Computed values

With DFT-r2SCAN, we obtain for LiNbPtZn (F-43m) a volume per atom of 14.5 Å³/atom.
With r2SCAN+D4, we obtain for KCuCl2 (I-42d) (-1.5% biaxial strain in the (001) plane) (remark: without LO-TO splitting) a highest phonon wavenumber at q = 0 (without LO–TO splitting) of 273 cm^-1.
With DFT-r2SCAN, we obtain for Sr2GeO4 (Fddd) a unit-cell edge length a of 6.574 angstrom, a cell parameter along the b axis of 10.46 angstrom, a lattice parameter c of 13.05 angstrom, a D_calc of 4.615 g cm⁻³, an average nearest-neighbor distance of 1.970 angstrom and a mean Ge–neighbor distance (4 nearest neighbors) of 1.767 angstrom.
Calculations on Sr3AsBr3 (Pm-3m) with r2SCAN+D3(BJ) yield a ΔEf of -2.25 eV/atom.
With DFT-PBEsol, we obtain for Ta5Pt (Cmmm) a bulk modulus K of 228 GPa.
Calculations on Ti2W3C2N3 (P-6m2) with DFT (LDA) yield a near-Fermi-level density of states (DOS, window half-width ≈ 0.2 eV) of 0.549 states/eV per atom.
With DFT (LDA), we obtain for ZrMoSe3Te (P3m1) a near-Fermi-level density of states (DOS, window half-width ≈ 0.2 eV) of 0.293 states/eV per atom.
With PET-OMat-S (machine-learned potential), we obtain for CuZn2AlSe4 (I-42m) an elastic stiffness coefficient c44 of 39.12 GPa, a Hill-averaged Poisson ratio of 0.293, a polycrystalline longitudinal elastic wave velocity vl of 4.484 km s⁻¹, a vt (polycrystal) of 2.427 km s⁻¹ and a θD^el of 284.0 K.
With DFT-r2SCAN, we obtain for GaAl6P3As4 (C2/m) a near-Fermi-level density of states (DOS, window half-width ≈ 0.4 eV) of 0.323 states/eV per atom, a modulus of rigidity (Hill average) of 43.22 GPa, an isotropic Young's modulus in the Voigt–Reuss–Hill (VRH) scheme of 112.2 GPa, a Hill-averaged Poisson ratio of 0.298, a polycrystalline longitudinal elastic wave velocity vl of 5.941 km s⁻¹ and a vt (polycrystal) of 3.189 km s⁻¹.
Calculations on ZnTe (F-43m) with CAM-B3LYP yield a calculated energy band gap of 4.74 eV. Experimentally, it has a band gap of 2.26 eV (298 K).
With DFT-r2SCAN, we obtain for CsIF6 (R-3) (+2% biaxial strain in the (10-10) plane, other dimensions held) a minimum optical phonon frequency ω_min at the Γ point (imaginary modes negative) of -82.01 cm^-1, a direction-averaged optical dielectric constant of 2.278 and an isotropically averaged refractive index n(λ → ∞) of 1.509.
Calculations on Rb3AgI4 (Cmmm) (in the unit cell of Rb3InI4) with SOGGA11-X yield a calculated energy band gap of 4.94 eV.
Calculations on Ag2HfBr4Cl2 (C2/m) with rVV10 yield a volume per atom of 28.0 Å³/atom.
Calculations on Ga5P2As2Sb (R3m) (biaxially strained by -0.5% in the (10-10) plane) with DFT-r2SCAN yield a volume per atom of 22.7 Å³/atom.
Calculations on PdSb2 (Pnnm) with PET-OMAD-S (machine-learned potential) yield a volume per atom of 23.4 Å³/atom. As measured, PdSb2 (Pa-3) has a volume of 22.45 Å³/atom (diffraction).
With mTASK, we obtain for AuBiOTe (Cmme) (under 1.5 GPa pressure) a calculated energy band gap of 0.63 eV.